Simulation summary

With r²SCAN, we obtain for NiPt$_3$Al$_8$ (#221) a formation energy of -0.84 eV atom⁻¹. With r²SCAN, we obtain for CrFe2Pd2 (I4/mmm) (at 4.5 GPa) (remark: doubtful; without LO-TO splitting) a highest phonon wavenumber at q = 0 (without LO–TO splitting) of 265 cm-1. Calculations on Ag$_2$ZnSiO$_4$ (#7) (uniaxial strain ε = +1% along [001]) with r²SCAN yield an average volume per atom of 13.0 Å^3/atom. Experiment gives unstrained Ag2ZnSiO4 (Pc) a volume of 12.98 Å³/atom (diffraction). Calculations on ordered Ba$_2$Sb$_{0.5}$P$_{0.5}$ (#63) with HSE06 yield a Θ$_D$ (elastic) of 154.2 K. Calculations on ordered Hg$_{0.5}$Cd$_{0.5}$S$_{0.75}$Te$_{0.25}$ (#160) with r²SCAN yield a formation energy of -0.48 eV atom⁻¹. With MS2, we obtain for ordered LaZnGe$_{0.5}$Sn$_{0.5}$ (#187) an electronic DOS in a window of about ±0.2 eV centered on the Fermi energy of 0.704 states/eV per atom. Calculations on rock-salt burnt lime (8 GPa) with LDA (remark: without LO-TO splitting) yield a highest phonon wavenumber at q = 0 (without LO–TO splitting) of 331 cm-1. Measurements on CaO (Fm-3m) at ambient pressure find a highest zone-centre phonon of 295 cm⁻¹ (infrared dielectric response). With HSE06, we obtain for Pb$_3$Ga$_2$O$_6$ (#139) (remark: without LO-TO splitting) a highest phonon wavenumber at q = 0 (without LO–TO splitting) of 590 cm-1. Calculations on ordered InP$_{0.4}$As$_{0.4}$Sb$_{0.2}$ (#8) with PET-OMAD-S (machine-learned potential) yield a lowest zone-center optical phonon frequency (negative if imaginary) of 39.89 cm-1. Calculations on LiK3S2 (P-4m2) with PBEsol yield an average electron effective mass of 0.36 m0. With HSE06, we obtain for Zr$_5$Co (#123) an elastic modulus C$_{33}$ of 139.5 GPa, an elastic modulus C$_{44}$ of 53.95 GPa, a Poisson's ratio ν$_H$ in the Hill approximation of 0.325, a speed of sound (longitudinal, polycrystalline) of 4.877 km/s, a polycrystalline transverse sound velocity of 2.483 km/s and a Θ$_D$ (elastic) of 301.9 K. With optB88-vdW, we obtain for WMo$_2$S$_2$Se$_4$ (#8) (uniaxial strain ε = -1.2% along [010]) a calculated E$_g$ (direct) of 1.304 eV. With mBEEF, we obtain for NbSiC (#129) an electronic DOS in a window of about ±0.2 eV centered on the Fermi energy of 0.442 states/eV per atom. With LAK, we obtain for PbGeSi2O8 (Immm) an average volume per atom of 9.8 Å^3/atom. Calculations on Na2BaSiTe4 (I-42m) with vdW-DF-C09 yield a calculated bandgap energy of 1.03 eV. Calculations on Y$_3$CuSnS$_7$ (#173) (ε$_{biax}$ = +1% in the (0001) plane) with PBEsol yield a strain energy E$_s$ of 0.928 meV/atom and an average in-plane stress (tensile positive) of 0.718 GPa.